DFT results

At the HSE06 hybrid DFT level, LiC in Immm, orthorhombic shows a theoretical density of 1.357 g/cc, a mean nearest-neighbour distance of 1.718 Å, a unit-cell edge length a of 3.611 Å, a length of lattice vector b of 4.808 Å, a unit-cell edge length c of 5.342 Å and an average Li-site bond length (6 nearest neighbors) of 2.308 Å. Experiment gives LiC (Immm) a density of 1.31 g/cm³ (orthorhombic, X-ray) and a = 3.652, b = 4.831, c = 5.434 Å (diffraction, on the paper's own axes). According to DFT (PBEsol), SrB2C2 in I4/mcm, tetragonal has a Hill-averaged shear modulus GH of 96.36 GPa, an E_VRH of 233.3 GPa, an elastic stiffness c11 of 382.6 GPa, an elastic stiffness c12 of 195.9 GPa and an elastic stiffness c13 of 25.51 GPa. At the DFT (PBEsol) level, TaRu3 in I4/mmm, tetragonal (constrained to the WRu3 lattice) shows a product of resistivity and electron mean free path in the ab plane of 5.618 10⁻¹⁶ Ω m² and a product of resistivity and electron mean free path along the c direction of 5.567 10⁻¹⁶ Ω m². According to HISS, TiMnRhGe in F-43m, cubic has a mean atomic volume of 12.9 Å^3/atom. According to r2SCAN meta-GGA, ZrIn2Ga in I4/mmm, tetragonal has an electrical resistivity at 300 K of 11.4 micro-ohm cm. According to GFN1-xTB (tight binding), ordered In0.75Ga0.25P0.25As0.75 in R3m, rhombohedral has a mean atomic volume of 26.2 Å^3/atom. At the DFT (PBEsol) level, AuPd2Al4 in Cmmm, orthorhombic shows an average DOS within approximately ±0.2 eV of the Fermi level of 0.277 states/eV per atom. At the MACE-MPA-0 (machine-learned potential) level, Sr2LaRuO6 in R-3 (remark: not the ground state) shows a ΔHf of -2.52 eV per atom. At the rSCAN level, BeAl2Te3Se in P1, triclinic (remark: doubtful: it includes the strain energy of another functional's geometry) shows a ΔHf of -0.64 eV per atom. At the DFT (PBEsol) level, Cu3Au-type Pd3Sn (remark: without LO-TO splitting) shows a maximum zone-center phonon frequency (no LO-TO splitting) of 207 cm⁻¹. At the optB86b-vdW+U level, powellite (calcium molybdate) (biaxially strained by +2% in the (001) plane) shows a strain energy of 4.856 meV atom⁻¹ and a direction-averaged in-plane stress σip (positive for tension) of 3.103 GPa. At the DFT-LDA level, Y3Co2Zn in P4/mmm shows an average DOS within approximately ±0.2 eV of the Fermi level of 0.724 states/eV per atom, a largest local magnetic moment (spin contribution) of 0.001 μB and a spin polarization near the Fermi level of -1.00 %. At the r2SCAN meta-GGA level, Ta2Al3 in C2/m, monoclinic (constrained to the V2Al3 lattice) shows an average DOS within approximately ±0.2 eV of the Fermi level of 0.363 states/eV per atom, a ħω_p (directional average) of 4.353 eV and a bulk resistivity × MFP, directional mean of 15.00 10⁻¹⁶ Ω m². According to DFT (PBEsol), ordered Zr0.75Ti0.25Si in Cm, monoclinic (remark: doubtful: it relaxed to a cell whose proportions differ from the given one's by over 8%) has an average DOS within approximately ±0.4 eV of the Fermi level of 0.378 states/eV per atom, a Hill-averaged shear modulus GH of 96.60 GPa, an E_VRH of 238.9 GPa, a highest zone-center phonon frequency of the computed cell of 436.1 cm⁻¹, a mixing energy relative to ZrSi and TiSi in the Cmcm structure of 29.74 meV atom⁻¹ and a Poisson's ratio (Voigt–Reuss–Hill average) of 0.237. At the DFT (PBEsol) level, Ca2CdNSb in P4/mmm, tetragonal (constrained to the Ca2ZnNSb lattice) (remark: without LO-TO splitting) shows a maximum zone-center phonon frequency (no LO-TO splitting) of 831 cm⁻¹. At the PET-OMat-S (machine-learned potential) level, Sr5Mg in P4/mmm (remark: without LO-TO splitting) shows a maximum zone-center phonon frequency (no LO-TO splitting) of 156 cm⁻¹. According to DFT (PBEsol), ordered Cd0.25Zn0.75S0.25Se0.75 in P3m1, trigonal (constrained to the MgZn3SSe3 lattice) has a lowest q = 0 optical phonon frequency ν_opt (minus sign if imaginary) of 30.92 cm⁻¹. At the HSE06 hybrid DFT level, B2 NiMn (under uniaxial strain of +1.5% in the [001] direction) shows a calculated Eg of 0.00 eV. In the lab, unstrained NiMn (L1_0, P4/mmm) shows a band gap of 0 eV (a metal, no gap). At the r²SCAN+D3(BJ) level, SrZrV2O8 in P-3m1, trigonal shows a mean atomic volume of 15.5 Å^3/atom. At the DFT-LDA level, RbAg3Te2 in P-3m1, trigonal (biaxially strained by -0.8% in the (0001) plane) (remark: doubtful: it relaxed to a cell whose proportions differ from the given one's by over 8%) shows a mean atomic volume of 31.0 Å^3/atom. Measurements on unstrained RbAg3Te2 (C2/m) find a volume of 28.47 Å³/atom (diffraction). According to HSE06 hybrid DFT, Mg5HgO6 in C2/m, monoclinic has a unit-cell edge length a of 5.341 Å, a length of lattice vector b of 9.196 Å, a unit-cell edge length c of 5.323 Å, a theoretical density of 5.657 g/cc, a mean nearest-neighbour distance of 2.067 Å and a ∠(a, c) of the conventional cell of 110.2 degrees. According to rVV10, La2GaSbTe6 in Cm, monoclinic has a mean atomic volume of 37.3 Å^3/atom. At the r2SCAN meta-GGA level, FePTe in P21/c, monoclinic (constrained to the FeAsTe lattice) shows a lowest q = 0 optical phonon frequency ν_opt (minus sign if imaginary) of 107.1 cm⁻¹. At the r2SCAN meta-GGA level, Ta3Ga4 in Immm, orthorhombic shows a theoretical density of 12.12 g/cc, a mean nearest-neighbour distance of 2.606 Å, a unit-cell edge length a of 2.827 Å, a length of lattice vector b of 4.514 Å, a unit-cell edge length c of 17.64 Å and an average distance from Ga to its 2 nearest neighbors of 2.566 Å.